Q: What does PET-OMat-S (machine-learned potential) give for CePdAs2 (P4/nmm)?
A: The formation energy is -0.94 eV per atom.

Task: estimate the GGA-PBEsol result for Ti3TaNb2GeSi2 (Amm2).
Answer: N(E) within ~0.2 eV of E_F 0.813 states/eV per atom

Task: estimate the PET-MAD-S 1.6 (machine-learned potential) result for ScCo2C (scandium cobalt carbide) (#180).
Answer: cell volume per atom 11.1 Å³ per atom

Task: estimate the r²SCAN result for Pb5S4Se (#87).
Answer: computed E_g (direct) 0.691 eV

Q: What does rev-vdW-DF2 give for Re3S3Se2Te (#8)?
A: The cell volume per atom is 19.9 Å³ per atom.

Task: estimate the PBEsol0 result for MgCdHg2S4 (P3m1).
Answer: computed energy band gap 1.65 eV

Task: estimate the HSE03 result for BaSi2 (P4332) (at 4.5 GPa).
Answer: computed energy band gap 0.21 eV
As measured, BaSi2 (orthorhombic, BaSi2 type, Pnma) at ambient pressure has a band gap of 1.3 eV (300 K, indirect; one of two listed values).

Task: estimate the r²SCAN result for Sr2BiSbO4BrCl (#6).
Answer: cell volume per atom 22.2 Å³ per atom

Q: What does MACE-MPA-0 (machine-learned potential) give for the Ta-Fe-Au compound TaFe4Au (#216) (remark: without LO-TO splitting)?
A: The ω_max(Γ) is 227 cm-1.

Q: What does r²SCAN give for InGa3PNSb2 (#25) (in the unit cell of InGa3PNAs2)?
A: The N(E) within ~0.2 eV of E_F is 0.177 states/eV per atom.

Task: estimate the MACE-MPA-0+D3(BJ) (machine-learned potential) result for ZrTiS4 (P2/m) (+3% biaxial strain in the (100) plane, other dimensions held).
Answer: strain energy per atom 20.15 meV atom⁻¹ and mean in-plane stress σ_∥ (positive = tensile) 4.866 GPa

Q: What does HSE give for Mn3FeSn2F12 (manganese iron tin fluoride) (#5)?
A: The maximum atom-resolved spin moment is 4.441 Bohr magnetons.

Q: What does rev-vdW-DF2 give for SnTiS2Se2 (#2) (remark: doubtful: it relaxed to a cell whose proportions differ from the given one's by over 8%)?
A: The formation energy is -0.79 eV per atom.

Task: estimate the HSE result for the Nb-Pb compound Nb10Pb7 (#162).
Answer: elastic tensor component C33 154.4 GPa, elastic tensor component C44 58.87 GPa, ν_H 0.315, aggregate compressional wave velocity V_P 4.061 km s⁻¹, isotropic aggregate V_S 2.110 km s⁻¹ and elastic Debye temperature θ_D 255.5 K

Task: estimate the HLE17 result for AgAlSe2O8 (#12) (under 2 GPa) (remark: doubtful).
Answer: directionally averaged hole effective mass (harmonic mean) 5.459 m0

Q: What does r²SCAN give for La2Pt3Hg3 (Amm2) (-1.6% biaxial strain in the (001) plane)?
A: The a-axis length is 4.499 angstrom, the lattice parameter b is 6.069 angstrom, the c-axis lattice parameter is 13.44 angstrom, the mass density is 13.26 g/cm³, the mean nearest-neighbour distance is 2.880 angstrom and the shortest center-to-vertex distance in the Pt coordination polyhedron is 2.797 angstrom.

Task: estimate the r2SCAN+rVV10 result for Ti4S5Te3 (Pm).
Answer: N(E) within ~0.4 eV of E_F 0.353 states/eV per atom

Q: What does r2SCAN+rVV10 give for C12H28NiP2Se4 (#14) (under 4.5 GPa)?
A: The a-axis length is 8.692 angstrom, the lattice parameter b is 9.835 angstrom, the c-axis lattice parameter is 12.03 angstrom, the mass density is 2.519 g/cm³, the mean nearest-neighbour distance is 1.237 angstrom and the shortest center-to-vertex distance in the P coordination polyhedron is 1.798 angstrom.
Measurements on C12H28NiP2Se4 (P21/c) find a = 9.287 Å (single crystal, 100 K, single-crystal X-ray diffraction, on the paper's own axes).

Q: What does HSE give for Cu2MgCl4 (copper magnesium chloride) (#121)?
A: The formation energy is -1.18 eV per atom.

Task: estimate the optB88-vdW result for CsCl-type MnRh.
Answer: N(E) within ~0.2 eV of E_F 0.772 states/eV per atom, mean Fermi speed 3.998 10⁵ m/s, spin polarisation of the electronic states near the Fermi level 75.34 % and maximum atom-resolved spin moment 3.371 Bohr magnetons
As measured, MnRh (tetragonal CuAu (L1_0) type, P4/mmm) has an ordered moment of 2.3 μB (for Mn, 77 K, neutron diffraction).

Task: estimate the HSE12s result for dicobalt boride (#140) (under 5 GPa) (remark: doubtful: the cell isn't fully relaxed).
Answer: N(E) within ~0.2 eV of E_F 0.229 states/eV per atom, spin polarisation of the electronic states near the Fermi level -16.81 % and maximum atom-resolved spin moment 1.995 Bohr magnetons
Experimentally, Co2B (tetragonal CuAl2-type, I4/mcm) at ambient pressure has an ordered moment of 0.8 μB (for Co).

Q: What does HSE give for strontium scandate (#40) (remark: doubtful: two programs disagree under PBEsol)?
A: The formation energy is -3.32 eV per atom.

Q: What does EV93 give for Ga2Al3BAs6 (Cm) (+1.2% biaxial strain in the (010) plane)?
A: The CBM effective mass is 0.18 m0.

Q: What does HSEsol give for the Zn-Ta-Ni compound ZnTaNi2 (#123) (in the unit cell of MgTaNi2)?
A: The N(E) within ~0.2 eV of E_F is 0.315 states/eV per atom and the mean Fermi speed is 6.165 10⁵ m/s.